DFT results

1. ScSiGeTaO8 in No. 119: PET-MAD-S 1.6 (machine-learned potential) volume 10.8 Å³ per atom
2. intermetallic SrCu in No. 221: DFT (PBEsol) volume 25.1 Å³ per atom
3. HfRhP in Pnma: DFT (PBEsol) volume 14.7 Å³ per atom
4. TaCrW2C3 in R3m: DFT (PBEsol) volume 10.8 Å³ per atom
5. ordered Ta0.5Nb0.5W in No. 47: SevenNet-0 (machine-learned potential) volume 17.1 Å³ per atom
6. Ge3Cl8 in F-43c, at 2 GPa: HSE06+D3(BJ) volume 25.7 Å³ per atom
7. intermetallic Ta7Mo in No. 123, +2% biaxial strain parallel to (001): DFT (r2SCAN) volume 18.0 Å³ per atom
8. Y2ZrIr3 in P4/mmm, +1% biaxial strain in the (001) plane: DFT (r2SCAN) volume 19.5 Å³ per atom
9. C16H11ClO in No. 1, -1% biaxial strain parallel to (001): r2SCAN+D3(BJ) volume 9.8 Å³ per atom [lab value: unstrained C16H11ClO (P1): volume 10.22 Å³/atom (100 K, diffraction)]
10. intermetallic Ru6Pt6CuNi3 in No. 42: DFT (r2SCAN) volume 13.6 Å³ per atom
11. lead tin sulfide Pb2SnS3 in No. 164: MACE-MPA-0 (machine-learned potential) volume 26.5 Å³ per atom
12. intermetallic Ti2Mo5Co in No. 47, +1% uniaxial deformation along [100]: DFT (PBEsol) volume 14.7 Å³ per atom
13. cadmium tin zinc oxide CdSn3Zn2O6 in No. 35: r2SCAN+D3(BJ) volume 16.9 Å³ per atom
14. CaSe in P63/mmc: hybrid DFT (HSE06) volume 26.6 Å³ per atom
15. C24H16 in No. 4, at 2 GPa: rVV10 volume 8.2 Å³ per atom [lab value: C24H16 (P21) at ambient pressure: volume 9.31 Å³/atom (293 K, diffraction)]
16. Er211 (BaEr2CuO5) in No. 71: DFT (PBEsol) volume 13.3 Å³ per atom [lab value: BaEr2CuO5 (Pnma): volume 13.53 Å³/atom (diffraction)]
17. Mo2TaNbAs6 in Cm: DFT (r2SCAN) volume 18.5 Å³ per atom
18. scandium yttrium gallium nitride Sc3Y2Ga2N7 in No. 160, at 12 GPa: DFT (r2SCAN) volume 11.1 Å³ per atom
19. Cu3AgO4 in P2: DFT (r2SCAN) volume 11.7 Å³ per atom
20. C16H12S2 in P21: r2SCAN+D3(BJ)-ATM volume 10.4 Å³ per atom [lab value: volume 10.77 Å³/atom (300 K, diffraction)]
21. intermetallic Ag5Cu3 in No. 38, -0.8% uniaxial deformation along [010]: EAM (force field) volume 15.4 Å³ per atom
22. CrGa in P4/nmm: SCAN+rVV10 volume 12.7 Å³ per atom [lab value: CrGa (R-3m): volume 13.78 Å³/atom (diffraction)]
23. intermetallic Y2Pt4InGa in No. 164: OFR2 volume 19.1 Å³ per atom
24. Mo3S3Se2Te in No. 156: rev-vdW-DF2 volume 19.8 Å³ per atom
25. intermetallic Ta5Nb in No. 164: BEEF-vdW volume 18.3 Å³ per atom
26. monoclinic Cu2SiS3 in No. 9: DFT (r2SCAN) volume 17.4 Å³ per atom
27. Ba4Hf3RuO12 in P4/mmm: DFT (r2SCAN) volume 14.1 Å³ per atom
28. PbCd4Se5 in I-4: r2SCAN-L volume 31.2 Å³ per atom
29. barium silver phosphide Ba3Ag2P4 in No. 12: rev-vdW-DF2 volume 25.7 Å³ per atom
30. Ca2LiGe3Al4 in No. 115: MACE-MPA-0 (machine-learned potential) volume 20.2 Å³ per atom
31. Ag4PbGeS6 in Cm, at 8 GPa: DFT (PBEsol) volume 18.4 Å³ per atom
32. stannite CZGSe, +2% uniaxial deformation along [110]: HISS+SOC volume 22.0 Å³ per atom [lab value: unstrained Cu2ZnGeSe4 (I-42m): volume 21.73 Å³/atom (diffraction)]